Simulation summary

Compound & Symmetry & System & Theory & Remark & Result & observed \\
\hline
(202̄1)-oriented hexagonal Ti₂Nb surface & P6/mmm & - & DFT (r2SCAN) & - & surface energy per unit area 2.09 J/m² & - \\
hexagonal Cs₂Pt & P6₃/mmc & - & r2SCAN+rVV10 & - & total magnetic moment per atom 0.00 μ_B/atom & - \\
Ag4Pd4Au2Po4Te7 & R-3m & - & r2SCAN+rVV10 & - & volume 24.3 Å³/atom & - \\
orthorhombic Si₁₆BC₁₄N & Pmm2 & - & DFT (r2SCAN) & - & volume 10.4 Å³/atom & - \\
monoclinic LaBiO₄ & C2/c & - & hybrid DFT (HSE06) & - & formation enthalpy -1.97 eV per atom & - \\
tetragonal Ca₂AgNi₂V₂O₈(AsO₄) & I4₁/acd & - & r2SCAN+U & - & computed minimum direct energy gap 2.25 eV & - \\
rhombohedral YB & R3̄m & - & DFT (r2SCAN) & - & room-temperature resistivity 42.9 uOhm cm & - \\
cubic ordered Cd₀.₇₅Zn₀.₂₅Te & P4̄3m & - & r2SCAN+rVV10 & - & G 16 GPa; Young's modulus E 42 GPa & - \\
triclinic KIr₃Te₈ & P1̄ & - & DFT (r2SCAN) & - & calculated density 7.60 g cm⁻³; formation energy ΔEcp relative to the most competing phases 38 meV per atom; cohesive energy (E_coh) 3.78 eV per atom & - \\
K3O & P63/mcm & - & r2SCAN+rVV10 & - & calculated density 1.21 g cm⁻³; formation energy ΔEcp relative to the most competing phases 47 meV per atom; cohesive energy (E_coh) 2.27 eV per atom; density of states at the Fermi level 0.39 per eV per atom & - \\
ReGe2 & C2/m & - & DFT (r2SCAN) & - & volume 16.1 Å³/atom & - \\
monoclinic ZnGaGeN₃ & Cm & - & DD-RSH-CAM with spin-orbit coupling & - & computed band gap 2.85 eV & ZnGaGeN3 (alloy, P63mc): band gap = 3.03 eV (diffuse reflectance) \\
Cs3KSe4 & Immm & - & HSE06 with spin-orbit coupling where it matters, at 300 K & - & hole density-of-states effective mass (HSE06) 3.95 m_e & - \\
monoclinic ordered CsIn₀.₅Al₀.₅Se₂ & C2/c & - & DFT (r2SCAN) & - & volume 34.2 Å³/atom & - \\
trigonal K₂NiF₆ & P3̄m1 & - & hybrid DFT (HSE06) & - & computed minimum direct energy gap 4.47 eV & - \\
tetragonal ZnAl₂Ge & P4/mmm & - & DFT (r2SCAN) & - & formation enthalpy 0.19 eV per atom & - \\
DyAlB4 & P6/mmm & (11-24) surface & DFT (r2SCAN) & - & vacuum work function 3.51 eV & - \\
Sn2Ta2O7 & Fd-3m & - & DFT (r2SCAN) & - & total magnetic moment per atom 0.00 μ_B/atom & - \\
Co2AlRh3Se2S6 & R-3m & - & r2SCAN+rVV10 & - & total magnetic moment per atom 0.00 μ_B/atom & - \\
triclinic Ca₃Zr₂Ta₂O₁₂ & P1̄ & - & DFT (r2SCAN) & - & calculated density 5.76 g cm⁻³; formation energy ΔEcp relative to the most competing phases 40 meV per atom; cohesive energy (E_coh) 6.96 eV per atom & - \\
tetragonal Y₅N₃F₄ & I4/mmm & - & r2SCAN+D4 & - & calculated density 5.86 g cm⁻³; formation energy ΔEcp relative to the most competing phases 146 meV per atom; density of states at the Fermi level 0.20 per eV per atom & - \\
hexagonal AgScTe₂ & P6₃mc & temperature: 900, bands: hse06, carriers: electrons, doping: 19 & strained cells' levels (r2SCAN, without spin-orbit coupling) & - & electron DP constant 1.2 eV & - \\
orthorhombic CuPdO₂ & Pmna & temperature: 300, mass of: Cu, mass: 106.4 & Boltzmann equation in the hybrid HSE06, with Cu's mass set to 106.4 & without scattering by spins & BTE-calculated LTC along the b axis at 300 K using the HSE06 hybrid functional with one element assigned a different mass 58.84 W m-1 K-1; c-axis κL at 300 K (HSE06, phonon BTE, one element's mass modified) 60.42 W m-1 K-1 & - \\
trigonal ZnGeTeO₆ & P312 & - & DFT (r2SCAN) & - & calculated density 6.19 g cm⁻³; formation energy ΔEcp relative to the most competing phases 9 meV per atom; cohesive energy (E_coh) 4.17 eV per atom & - \\